DFT results

r2SCAN meta-GGA run on Co5Rh6Si (P4/mmm), (112) surface finished: surface energy per unit area = 2.26 J/m²
DD-RSH-CAM with spin-orbit coupling run on ZnGa2GeAsP3 (Cm) finished: computed band gap E_g = 1.93 eV
r2SCAN meta-GGA run on O₂P₆Sr₁₁ (C2, no. 5) finished: mean atomic volume = 28.2 Å³/atom
r2SCAN meta-GGA run on B₆Nb₈Si₃W₇ (I4/mcm, no. 140) finished: G = 179 GPa, Young's modulus = 440 GPa
G0W0 with spin-orbit coupling run on Cd2Sn2TeI6 (P-3m1) finished: computed band gap E_g = 1.53 eV
r2SCAN meta-GGA run on (311̄) Pb₃Pd₅ surface (C2/c, no. 15) finished: work function Φ = 4.23 eV
r2SCAN meta-GGA run on BeN₂Ti (Pna2₁, no. 33) finished: G = 74 GPa, Young's modulus = 194 GPa
r2SCAN+rVV10 run on LuO₄Tm (P2/m, no. 10) finished: volumetric mass density = 9.33 g/cm³, energy relative to competing phases = 1 meV/atom
rev-vdW-DF2 run on Zr2N3H2 (R-3m) finished: formation enthalpy = -1.18 eV per atom
r2SCAN meta-GGA run on (11̄1) Ge₃HfMgO₉ surface (P1̄, no. 2) finished: surface energy per unit area = 1.24 J/m²
r2SCAN meta-GGA run on AcGaO₃ (R3̄c, no. 167) finished: volumetric mass density = 9.30 g/cm³, energy relative to competing phases = -46 meV/atom, cohesive energy = 5.94 eV per atom
r2SCAN+U run on BaNi₂O₈V₂ (R3̄, no. 148) finished: net magnetization = 0.00 μB per atom
HSE06 hybrid DFT run on HfO₈Pb₃ (P2/c, no. 13) finished: net magnetization = 0.00 μB per atom
r2SCAN+rVV10 run on (001) AgO₃Se surface (C2/m, no. 12) finished: surface energy per unit area = 0.18 J/m²
r2SCAN+rVV10 run on (110) Ag₂SeTe₂ surface (R3̄m, no. 166) finished: work function Φ = 5.30 eV
HSE06 hybrid DFT run on BaTi4O9 (Pmmn) finished: computed band gap E_g = 4.49 eV [observed: band gap 3.7 eV]
HSE06 hybrid DFT run on Ba8Ga4HfTiTe2O24 (R-3m) finished: computed smallest direct gap = 3.53 eV
r2SCAN meta-GGA run on (111) ordered Hf₀.₅Ti₀.₅O₂ surface (P2/c, no. 13) finished: non-dissociative H₂ adsorption energy with the r2SCAN functional = -0.21 eV
r2SCAN+rVV10 run on Cs3Pd4Sn2 (Fmmm) (remark: the magnetic order is undecided) finished: net magnetization = 0.07 μB per atom
HSE06+D3 run on O₃P₂ (P1̄, no. 2) finished: mean atomic volume = 13.8 Å³/atom [observed: O3P2 (P21/m): volume 16.60 Å³/atom (diffraction)]
RPBE run on (102) CoNiPt₂ surface (P4/mmm, no. 123) (remark: on (102), O next to Co, H to Ni and Pt) finished: RPBE energy of H₂O fragments coadsorbed on neighboring sites = 0.11 eV
r2SCAN meta-GGA run on GeO₆Sr₂Zr (R3̄, no. 148) finished: net magnetization = 0.00 μB per atom
r2SCAN meta-GGA run on spinel CoCr₂O₄ finished: net magnetization = 0.43 μB per atom [observed: net moment 0.0114 μB/atom (the net moment of a conical spiral, on a single crystal)]
r2SCAN meta-GGA run on (111) Pd₆SiSr₂ surface (Fm3̄m, no. 225) finished: surface energy per unit area = 1.10 J/m²